DFT-r2SCAN gives Y2Si2O7 (P2_1/m, no. 11) a lattice constant a of 5.042 Å, a lattice constant b of 8.073 Å, a lattice constant c of 7.343 Å, a density of 4.063 g/cm³, a mean distance to the nearest neighbour of 1.726 Å and a β of the conventional cell of 108.9 °. In experiments on Y2Si2O7 (P21/m), a = 5.036, b = 8.065, c = 7.327 Å (single crystal, single-crystal X-ray diffraction, on the paper's own axes). In experiments on Y2Si2O7 (phase not stated), the density is 4.06 g/cm³.

r2SCAN+rVV10 predicts that Ga5N4Sb (R3m, no. 160) ((0001)-plane biaxial strain: -0.5%) has a lattice constant a of 3.154 Å, a lattice constant c of 49.92 Å, a density of 6.099 g/cm³, a mean distance to the nearest neighbour of 2.019 Å, a shortest distance from Sb to its first shell of neighbours of 2.698 Å and a longest distance from Sb to its first shell of neighbours of 2.698 Å.